{"formula": "tetragonal Lu₂BiO₂", "sg": "I4/mmm", "case": "under an applied pressure of 2.5 GPa", "xc": "MACE-MPA-0 (machine-learned potential)", "cell volume per atom [A^3/atom]": 18.4}
{"formula": "CoPdCu", "sg": "Imm2", "xc": "EAM (force field)", "cell volume per atom [A^3/atom]": 12.7}
{"formula": "tetragonal zinc monoselenide", "sg": "P4₂/mnm", "case": "ε_biax = -0.75% in the (100) plane", "measured": "unstrained ZnSe (F-43m): volume 22.76 Å³/atom (diffraction)", "xc": "HSE", "cell volume per atom [A^3/atom]": 24.2}
{"formula": "orthorhombic Zn₄SSe₂Te", "sg": "Pmm2", "case": "under an applied pressure of 4 GPa", "xc": "LDA", "cell volume per atom [A^3/atom]": 20.8}
{"formula": "Pb2SeTe", "sg": "P4/mmm", "xc": "HSE", "cell volume per atom [A^3/atom]": 32.1}
{"formula": "tetragonal Ta₄Fe₂NiPtSn₄", "sg": "I4̄", "xc": "MACE-MPA-0 (machine-learned potential)", "cell volume per atom [A^3/atom]": 18.3}
{"formula": "tetragonal KHg₄Bi₃", "sg": "P4/mmm", "case": "ε_biax = -4.5% in the (001) plane", "xc": "GGA-PBEsol", "cell volume per atom [A^3/atom]": 31.5}
{"formula": "HfNi2Ru4Zn", "sg": "Amm2", "case": "-0.75% biaxial strain in the (001) plane", "xc": "HSEsol", "cell volume per atom [A^3/atom]": 13.2}